Calculated properties

At the r2SCAN+U level, V9NbO10 (space group I4_1/a) shows a largest atomic moment of 2.16 μB and a magnetisation of 0.00 T.
At the DFT-r2SCAN level, the (100) surface of FeGa (space group Pnma) shows a surface energy of 1.2 J/m².
At the r2SCAN+rVV10 level, Sn3In (space group P-4m2) shows a volume of 27 Å³ per atom.
According to r2SCAN+rVV10, HfLa2Te4Se (space group Pnma) has a formation energy of -1.6 eV per atom.
According to DFT-r2SCAN, a W2La2O9(011) slab (space group Pbcn) has a surface energy of 1.1 J/m².
According to DFT-r2SCAN, WLuO4Cl (space group P4/nmm) has a shear modulus of 17 GPa and a Young's modulus of 46 GPa.
At the DFT-r2SCAN level, Al3Sc2La3O12 (space group Ia-3d) shows a bulk modulus of 158 GPa.
According to r2SCAN+U, V3(PO4)2 (vanadium(II) phosphate) (space group Pca2_1) has a volume of 12 Å³ per atom.
According to r2SCAN+D4, the (0001) surface of HgF2 (space group P-3m1) has an ionization potential of 8.2 eV.
According to DFT-r2SCAN, AgLa6Sb5 (space group Cmcm) has a computed band gap of 0.0 eV.
At the HSEsol level, PdMg3Ag8Si4Se16 (space group P-4m2) shows a formation energy of -0.5 eV per atom.
At the DFT-r2SCAN level, Ti2TaRe2Au2 (space group I4/mmm) shows a density of 15.41 g/cm³, a cohesive energy of 6.12 eV/atom and a states at Fermi level of 0.26 per eV per atom.
At the DFT-r2SCAN level, a neutral O-site vacancy in SnAl2MgO6 (space group R3) (O-rich growth conditions) shows a formation energy of 4.6 eV.
At the DFT-r2SCAN level, AlMgNdGeTe2 (space group R-3m) shows a volume of 28 Å³ per atom.
According to r2SCAN+rVV10, V2O5·3H2O (space group C2) has a formation energy of -1.6 eV per atom.
According to r2SCANh, tri-alpha-PbO2-type zinc tantalate has a volume of 11 Å³ per atom. In the lab, it shows a volume of 11.32 Å³/atom (diffraction).